K2NaCrO4 (I-4) / r2SCAN+U / average volume per atom 16.3 Å³ per atom
Y5Pd2Pb (I4/mcm, no. 140) / DFT-PBE / total magnetic moment per atom 0.00 μB per atom
Nb5NiAuAl (Fmmm, no. 69) / DFT-r2SCAN / total magnetic moment per atom 0.00 μB per atom
Li3CuMo2O8 (R-3m, no. 166) / DFT-PBEsol / average volume per atom 10.7 Å³ per atom
FeOF (Pmn21, no. 31) / r2SCAN+rVV10 / average volume per atom 10.8 Å³ per atom
NaMnH3 (C2/m) / DFT-r2SCAN / average volume per atom 10.4 Å³ per atom
KTaO3 (Fd-3m, no. 227) / DFT-PBE / total magnetic moment per atom 0.00 μB per atom
Si3(NH3)NH4Br7 (P1) / r2SCAN+D4 / total magnetic moment per atom 0.00 μB per atom
NaLaTiO4 (Ama2, no. 40) / DFT-HSE06 / calculated smallest valence-to-conduction band separation at the same k-point 5.97 eV
LaCr3O6 (C2/m) / r2SCAN+U / ρ_calc 5.10 g cm⁻³ / signed distance to the hull of all other phases (positive above) 49 meV atom⁻¹
EuHgPb (P63mc, no. 186) / DFT-r2SCAN / total magnetic moment per atom 0.00 μB per atom
D024 TiPt3 (P63/mmc, no. 194) / DFT-r2SCAN / ρ_calc 17.44 g cm⁻³ / signed distance to the hull of all other phases (positive above) -65 meV atom⁻¹ / energy of cohesion 6.35 eV per atom / total density of states (TDOS) at EF 0.24 per eV per atom
TiV2Cd5B4 (P-6m2, no. 187) / DFT-r2SCAN / total magnetic moment per atom 0.11 μB per atom
MnFeSe2 (I-42d, no. 122) / DFT-r2SCAN / formation enthalpy -0.61 eV per atom
Na4Li(CN)(CN2)2 (I4mm, no. 107) / DFT-r2SCAN / total magnetic moment per atom 0.00 μB per atom
LiMo2S4F (R-3m, no. 166) / r2SCAN+rVV10 / formation enthalpy -1.51 eV per atom
NiAc2O4 (I4/mmm, no. 139) / r2SCAN+U / ρ_calc 9.38 g cm⁻³ / signed distance to the hull of all other phases (positive above) -21 meV atom⁻¹
Be2AlVO6 (P-1) / r2SCAN+U / ρ_calc 3.78 g cm⁻³ / signed distance to the hull of all other phases (positive above) 92 meV atom⁻¹
Ba2YTaO6 (Fm-3m, no. 225) / DFT-HSE06 / calculated smallest valence-to-conduction band separation at the same k-point 5.00 eV / ρ_calc 7.07 g cm⁻³ / signed distance to the hull of all other phases (positive above) -63 meV atom⁻¹ [measured: band gap 4.6 eV (powder, diffuse reflectance)]
rock-salt AgCl (Fm-3m, no. 225) / DFT-r2SCAN / ρ_calc 5.58 g cm⁻³ / signed distance to the hull of all other phases (positive above) -160 meV atom⁻¹ / energy of cohesion 2.73 eV per atom [measured: density 5.56 g/cm³ (face centered cubic), cohesive energy 533.3 kJ/mol (enthalpy of atomisation at 298.15 K)]
HgTaS2 (P63/mmc, no. 194) / DFT-r2SCAN / ρ_calc 8.19 g cm⁻³ / energy of cohesion 4.47 eV per atom / total density of states (TDOS) at EF 0.54 per eV per atom
ZrNBr (P213) / r2SCAN+rVV10 / total magnetic moment per atom 0.00 μB per atom
V2O2N (Cc, no. 9) / DFT-r2SCAN / ρ_calc 5.02 g cm⁻³ / energy of cohesion 6.02 eV per atom / total density of states (TDOS) at EF 0.303 per eV per atom
MnCO3 (P2/c, no. 13) / r2SCAN+U+rVV10 / formation enthalpy -1.80 eV per atom [measured: MnCO3 (R-3c): formation enthalpy -208.6 kcal/mol (crystalline, from calorimetric data)]
K3VSe4 (Cmc21, no. 36) / DFT-PBE / ρ_calc 3.07 g cm⁻³ / signed distance to the hull of all other phases (positive above) -110 meV atom⁻¹ / energy of cohesion 3.36 eV per atom
Li2Ni3RhO6 (C2/m, no. 12) / r2SCANh / Eg (r2SCANh) 1.11 eV / Eg,dir − Eg (r2SCANh) 0.06 eV
YMgCu4 (F-43m, no. 216) / the RPA on formation and cohesion (on PBEsol's orbitals) / ΔEf^RPA -0.25 eV per atom / RPA atomization energy per atom 3.30 eV per atom
CsNa2Bi (Pmmn, no. 59) / r2SCAN+rVV10 / ρ_calc 4.04 g cm⁻³ / signed distance to the hull of all other phases (positive above) 3 meV atom⁻¹ / energy of cohesion 1.91 eV per atom
HfONH (Pnma, no. 62) / DFT-r2SCAN / average volume per atom 9.4 Å³ per atom
Ca2Mn3O8 (C2/m) / r2SCAN+U+rVV10 / average volume per atom 11.4 Å³ per atom [measured: volume 11.53 Å³/atom (diffraction)]
π-YBO3 / DFT-r2SCAN / formation enthalpy -3.38 eV per atom
PrCu2O4 (C2/c, no. 15) / DFT-PBE (remark: 4f moments left out) / maximum atomic magnetic moment μ_max 0.38 μ_B / magnetisation μ0M 0.00 T / spin polarization ratio at the Fermi energy (absolute value) 0.0 % / energy by which FM order is favored over the best competing order -1 meV per magnetic atom